Computed values

1. AlSb (F-43m): DFT (PBEsol) volume 29.3 Å³ per atom; vs measured: volume 28.86 Å³/atom (diffraction)
2. Sc4Au6LiCu (I4mm, #107): DFT (PBEsol) density of states within about 0.4 eV of the Fermi level 0.360 states/eV per atom, shear modulus (Hill average) 46.30 GPa, Young's modulus (Hill average) 122.7 GPa, elastic constant C11 219.0 GPa, elastic constant C12 34.55 GPa, elastic constant C13 83.52 GPa